Computed values

Li2O (Fm-3m) by DFT (LDA) -> isotropic shear modulus 79.8 GPa, isotropic Young's modulus 187 GPa, isotropic Poisson's ratio 0.169, elastic constant C11 230 GPa, elastic constant C12 26.1 GPa, elastic constant C13 26.1 GPa [lab value: Young's modulus = 140 GPa (ceramic), C11 = 202 GPa (300 K, inelastic neutron scattering), C12 = 21.5 GPa (300 K, inelastic neutron scattering)]
antiferroelectric potassium cyanide by optB88-vdW -> isotropic shear modulus 6.10 GPa, isotropic Young's modulus 16.5 GPa, isotropic Poisson's ratio 0.354
rock-salt zirconium carbide (Fm$\bar{3}$m, No. 225) by DFT (LDA) -> isotropic shear modulus 177 GPa, isotropic Young's modulus 428 GPa, isotropic Poisson's ratio 0.212, elastic constant C11 523 GPa, elastic constant C12 110 GPa, elastic constant C13 110 GPa [lab value: shear modulus = 162 GPa (298 K), Young's modulus = 400 GPa (B1), Poisson's ratio = 0.196, C11 = 472 GPa (cubic, single crystal, 298 K), C12 = 98.7 GPa (single crystal, 298 K, carbon-deficient, ZrC0.89 to ZrC0.94)]
thorianite (thorium dioxide) by DFT-r2SCAN -> isotropic shear modulus 94.2 GPa, elastic constant C44 76.3 GPa, elastic constant C66 76.3 GPa [lab value: shear modulus = 100.6 GPa (polycrystal, 298 K, resonance), C44 = 79.7 GPa (fluorite, single crystal)]
boron suboxide (R$\bar{3}$m, No. 166) by r²SCAN+D3 -> isotropic shear modulus 222 GPa, isotropic Young's modulus 508 GPa, isotropic Poisson's ratio 0.147, elastic constant C11 623 GPa, elastic constant C12 129 GPa, elastic constant C13 48.7 GPa [lab value: shear modulus = 206 GPa (polycrystal), Young's modulus = 470 GPa (ceramic, 298 K, with <1% boron, extrapolated to zero porosity)]
c-indium oxide by DFT-r2SCAN -> isotropic shear modulus 64.4 GPa, isotropic Young's modulus 172 GPa, isotropic Poisson's ratio 0.331, elastic constant C11 253 GPa, elastic constant C12 127 GPa, elastic constant C13 127 GPa [lab value: In2O3 (phase not stated): Young's modulus = 160.03 GPa (film, 298 K, crystallised by plasma bombardment at -800 V bias, on glass, 30 nm indentation depth, nanoindentation)]
B2 nitinol by OFR2 -> isotropic shear modulus 34.4 GPa, isotropic Young's modulus 96.9 GPa, isotropic Poisson's ratio 0.409, elastic constant C11 204 GPa, elastic constant C12 164 GPa, elastic constant C13 164 GPa [lab value: Young's modulus = 83 GPa (austenite, approximate), Poisson's ratio = 0.33 (austenite), C11 = 180 GPa (B2), C12 = 150 GPa (B2); TiNi (phase not stated): shear modulus = 27 GPa (parent (austenite) phase)]
tetragonal titanium beryllide by r²SCAN+D3 -> isotropic shear modulus 153 GPa, isotropic Young's modulus 333 GPa, isotropic Poisson's ratio 0.0866, elastic constant C11 390 GPa, elastic constant C12 -7.1 GPa, elastic constant C13 28.9 GPa [lab value: shear modulus = 127 GPa (ceramic, ultrasonic velocity), Young's modulus = 294.9 GPa (polycrystal, nanoindentation), Poisson's ratio = 0.099 (D2b)]
C15 Fe$_{2}$Zr by r²SCAN+rVV10 -> isotropic shear modulus 87.2 GPa, isotropic Young's modulus 216 GPa, isotropic Poisson's ratio 0.240, elastic constant C11 237 GPa, elastic constant C12 89.2 GPa, elastic constant C13 89.2 GPa [lab value: shear modulus = 75.6 GPa (longitudinal and transverse sound velocities), Young's modulus = 186 GPa (polycrystal, sound velocities), Poisson's ratio = 0.26 (polycrystal, derived from the sound-velocity E and G of Okada et al.)]
calcite-type magnesium carbonate by LAK -> isotropic shear modulus 74.0 GPa, isotropic Young's modulus 185 GPa, isotropic Poisson's ratio 0.249, elastic constant C11 277 GPa, elastic constant C12 78.9 GPa, elastic constant C13 63.9 GPa [lab value: shear modulus = 68 GPa (Voigt-Reuss-Hill average of ultrasonic constants), Young's modulus = 169.7 GPa (magnesite), Poisson's ratio = 0.251 (calcite type, 298 K, Hill average from measured single-crystal stiffnesses, ultrasonic pulse), C11 = 262 GPa (Brillouin scattering), C12 = 75.6 GPa (ultrasonic), C13 = 58.8 GPa (ultrasonic)]
alpha-lithium iridate by r²SCAN0 -> isotropic shear modulus 58.7 GPa, isotropic Young's modulus 150 GPa, isotropic Poisson's ratio 0.277, elastic constant C11 199 GPa, elastic constant C12 74.7 GPa, elastic constant C13 65.4 GPa
rock-salt AgBr (Fm-3m) by r²SCAN+rVV10 -> isotropic shear modulus 10.7 GPa, isotropic Young's modulus 30.1 GPa, isotropic Poisson's ratio 0.400, elastic constant C11 77.3 GPa, elastic constant C12 36.8 GPa, elastic constant C13 36.8 GPa [lab value: shear modulus = 8.89 GPa (rock salt, 298 K, Hill average of single-crystal constants, ultrasonic pulse), Young's modulus = 24.7 GPa, Poisson's ratio = 0.399, C11 = 56.1 GPa (300 K), C12 = 32.8 GPa (rock salt, single crystal)]
kieserite-type FeSO$_{4}$·H$_{2}$O by HSE06+D3 (remark: D3 may have made this false) -> isotropic shear modulus 26.6 GPa, isotropic Young's modulus 68.6 GPa, isotropic Poisson's ratio 0.290, elastic constant C11 132 GPa, elastic constant C12 61.3 GPa, elastic constant C13 35.2 GPa
MnP-type cobalt monophosphide by revPBE+D3 -> isotropic shear modulus 129 GPa, isotropic Young's modulus 326 GPa, isotropic Poisson's ratio 0.261, elastic constant C11 409 GPa, elastic constant C12 163 GPa, elastic constant C13 131 GPa
Li2GeO3 (Cmc21) by vdW-DF-cx -> isotropic shear modulus 40.6 GPa, isotropic Young's modulus 102 GPa, isotropic Poisson's ratio 0.260, elastic constant C11 127 GPa, elastic constant C12 46.6 GPa, elastic constant C13 47.4 GPa
CaB$_{3}$O$_{3}$(OH)$_{5}$·4H$_{2}$O (P2$_{1}$/c, No. 14) by DFT-r2SCAN -> isotropic shear modulus 15.0 GPa, isotropic Young's modulus 38.7 GPa, isotropic Poisson's ratio 0.295, elastic constant C11 59.7 GPa, elastic constant C12 18.8 GPa, elastic constant C13 18.0 GPa
hexavanadium tridecaoxide (C2/m, No. 12) by DFT (LDA) -> isotropic shear modulus 78.1 GPa, isotropic Young's modulus 208 GPa, isotropic Poisson's ratio 0.332, elastic constant C11 320 GPa, elastic constant C12 196 GPa, elastic constant C13 99.5 GPa
monoclinic zirconia (P2$_{1}$/c, No. 14) by RPBE -> isotropic shear modulus 79.9 GPa, isotropic Young's modulus 207 GPa, isotropic Poisson's ratio 0.298, elastic constant C11 299 GPa, elastic constant C12 133 GPa, elastic constant C13 91.7 GPa [lab value: shear modulus = 96.5 GPa (monoclinic), Young's modulus = 250 GPa (monoclinic), Poisson's ratio = 0.3 (monoclinic, ceramic)]
MgCu2-type Al$_{2}$Ca by r²SCAN0 -> isotropic shear modulus 44.2 GPa, isotropic Young's modulus 107 GPa, isotropic Poisson's ratio 0.209, elastic constant C11 127 GPa, elastic constant C12 28.3 GPa, elastic constant C13 28.3 GPa [lab value: Young's modulus = 85.5 GPa (nanoindentation), C11 = 97 GPa]
rock-salt silver chloride (Fm$\bar{3}$m, No. 225) by HSEsol -> isotropic shear modulus 9.50 GPa, isotropic Young's modulus 26.9 GPa, isotropic Poisson's ratio 0.416, elastic constant C11 73.6 GPa, elastic constant C12 42.9 GPa, elastic constant C13 42.9 GPa [lab value: shear modulus = 8.1 GPa (rocksalt), Young's modulus = 20 GPa, Poisson's ratio = 0.414 (isotropic average of measured elastic constants), C11 = 60.1 GPa (single crystal, 293 K, ultrasonic), C12 = 36.11 GPa (NaCl type, single crystal, 300 K)]
Cr3C2 (Pnma) by vdW-DF-cx -> isotropic shear modulus 181 GPa, isotropic Young's modulus 462 GPa, isotropic Poisson's ratio 0.275, elastic constant C11 518 GPa, elastic constant C12 236 GPa, elastic constant C13 246 GPa [lab value: shear modulus = 182 GPa (polycrystal, ultrasonic interferometry), Young's modulus = 380 GPa (orthorhombic), Poisson's ratio = 0.22 (orthorhombic)]
CsCl-type CsI (Pm-3m) by r²SCAN+D3 -> isotropic shear modulus 8.42 GPa, isotropic Young's modulus 20.9 GPa, isotropic Poisson's ratio 0.240, elastic constant C11 25.6 GPa, elastic constant C12 7.2 GPa, elastic constant C13 7.2 GPa [lab value: shear modulus = 7.2 GPa, Young's modulus = 18 GPa, Poisson's ratio = 0.27 (cubic, 293 K, polycrystal average from single-crystal data), C11 = 24.5 GPa (single crystal, 293 K, ultrasonic), C12 = 6.6 GPa (293 K)]
B20 CoSi (P213) by DFT-r2SCAN -> isotropic shear modulus 133 GPa, isotropic Young's modulus 337 GPa, isotropic Poisson's ratio 0.272, elastic constant C11 418 GPa, elastic constant C12 161 GPa, elastic constant C13 161 GPa [lab value: C11 = 345.3 GPa (single crystal, 300 K), C12 = 131.3 GPa (single crystal, 300 K)]
Zr2InC MAX phase (P63/mmc) by DFT-r2SCAN -> isotropic shear modulus 88.7 GPa, elastic constant C12 66.1 GPa, elastic constant C13 62.1 GPa, elastic constant C44 78.3 GPa